Simulation summary

| Formula | Space group | Case | measured | Theory | Remark | Result |
|---|---|---|---|---|---|---|
| ordered Mg<sub>0.25</sub>Zn<sub>0.75</sub>Se | Cm | - | - | SevenNet-l3i5+D3(BJ) (machine-learned potential) | - | shear modulus (Hill average) 17.42 GPa; Young's modulus (Hill average) 47.59 GPa; Poisson's ratio (Hill average) 0.366; longitudinal speed of sound in a polycrystal 4.175 km/s; transverse speed of sound in a polycrystal 1.921 km/s; elastic Debye temperature 224.7 K |
| ordered In<sub>0.5</sub>Ga<sub>0.5</sub>Se | - | two-dimensional structure, ε<sub>biax</sub> = +1% in plane | - | HSE06 hybrid DFT | doubtful | electron affinity 4.1 eV |
| Ba2 Br2 O1 | Ibam | fixed Ba<sub>2</sub>OI<sub>2</sub> cell | - | PW91 | - | calculated band gap 3.4 eV |
| AuBr | - | sheet, +6% uniaxial strain in its plane, at right angles to a shortest lattice vector, other dimensions held | - | DFT (PBEsol) | - | ionization energy 5.3 eV |
| Cd1 N2 Si1 | P-6m2 | - | - | DFT (PBE) | - | energy of formation 0.7 eV/atom |
| Hf1 O6 Ti2 | P-3m1 | - | - | DFT (PBE) | - | density 6.840 g/cm³; mean distance to the nearest neighbour 2.069 Å; lattice constant a 3.514 Å; lattice constant c 8.405 Å; mean distance from the Ti site to its 8 nearest neighbours 2.110 Å |
| YAlN2 | P3m1 | - | - | revPBE | - | hole mass (harmonic mean over directions) 1.755 m_e |
| Cd1 Pb3 S1 Se3 | R3m | - | - | DFT (PBE) | - | elastic Debye temperature 187.8 K |
| Co2 Ni1 Pt1 Si4 | Pm | (001) biaxial strain, ε = -3% | - | GFN1-xTB (tight binding) | doubtful: it relaxed to a cell whose proportions differ from the given one's by over 8% | energy relative to the unstrained cell 17.10 meV/atom; mean in-plane stress, positive in tension -6.657 GPa |
| ordered Hf<sub>0.5</sub>Zr<sub>0.25</sub>Ti<sub>0.25</sub>S<sub>2</sub> | P-42m | - | - | DFT (PBE) | doubtful: it includes the strain energy of another functional's geometry | energy of formation -1.2 eV/atom |
| tantalum dioxide fluoride (TaO<sub>2</sub>F) | P4/mmm | +0.75% [110] uniaxial strain | unstrained TaO2F (perovskite-type with empty A site, Pm-3m): band gap 4.1 eV (powder, diffuse reflectance) | DFT (PBE) | - | calculated band gap 1.3 eV |
| rutile germanium(IV) oxide | P4<sub>2</sub>/mnm | (001) biaxial strain, ε = -1% | unstrained GeO2 (P42/mnm): volume 9.20 Å³/atom (diffraction) | LAK | - | volume 9 Å³/atom |
| Co1 Ir1 Mn2 | C2/m | - | - | DFT-LDA | not the ground state | calculated band gap 0.0 eV |
| Au1 Cu5 I6 | P3m1 | (11-20) biaxial strain, ε = -2% | - | GFN1-xTB (tight binding) | - | volume 30 Å³/atom |
| ordered BaZr<sub>0.5</sub>Ti<sub>0.5</sub>O<sub>3</sub> | P4/mmm | (001) biaxial strain, ε = -2% | - | DFT (PBE) | - | volume 14 Å³/atom |
| rutile ruthenia | - | - | volume 10.45 Å³/atom (diffraction) | AM05 | - | volume 10 Å³/atom |
| ordered Sn<sub>0.25</sub>Ge<sub>0.25</sub>Si<sub>0.5</sub>O<sub>2</sub> | Pm | +1.6% [001] uniaxial strain | - | r2SCAN meta-GGA | - | longest distance from Sn to its first shell of neighbours 2.094 Å; mean transverse strain -0.533 % |
| Be1 Cd2 Hg1 Te4 | Pm | (010) biaxial strain, ε = -1.5% | - | AM05 | - | hole mass (harmonic mean over directions) 0.174 m_e |
| Ag3 In3 Li2 | Cm | (001) biaxial strain, ε = -1.5% | - | DFT (PBEsol) | doubtful: the k-mesh, or the interpolation on it, may be too coarse | density of states within about 0.2 eV of the Fermi level 0.282 states/eV per atom |
| rocksalt lithium chloride | - | under an applied pressure of 4.5 GPa | LiCl (rock salt, Fm-3m) at ambient pressure: band gap 9.4 eV (mostly low-temperature values) | RPBE | - | calculated band gap 7.1 eV |
| As4 Cl4 P2 Pb3 | P3m1 | - | - | rSCAN | - | density of states within about 0.4 eV of the Fermi level 0.170 states/eV per atom |
| Au3 Co3 Fe2 | Pmmm | - | - | DFT (PBEsol) | - | density of states within about 0.2 eV of the Fermi level 0.854 states/eV per atom; spin polarisation near the Fermi level -64.53 %; largest spin moment on one atom 2.935 μB |
| Hf2 La1 O7 Y1 | Imma | (100) biaxial strain, ε = -0.5% | - | DFT (PBEsol) | - | energy relative to the unstrained cell 0.793 meV/atom; mean in-plane stress, positive in tension -1.721 GPa |
| Be1 Bi1 Li1 | P4/nmm | - | - | PBE+D3(BJ) | - | volume 18 Å³/atom |